{"compound": "C15 HfV₂", "space_group": "No. 227", "method": "HSE06", "volume per atom [A^3/atom]": 17.4, "lab value": "volume = 16.54 Å³/atom (diffraction)"}
{"compound": "TlPbI₃ (thallium lead iodide)", "space_group": "No. 63", "method": "r2SCAN-L", "cell parameter a [Å]": 4.673, "length of lattice vector b [Å]": 15.243, "cell length c [Å]": 11.939, "lab value": "a = 4.622, b = 14.871, c = 11.814 Å (295 K, powder X-ray diffraction, on the paper's own axes)"}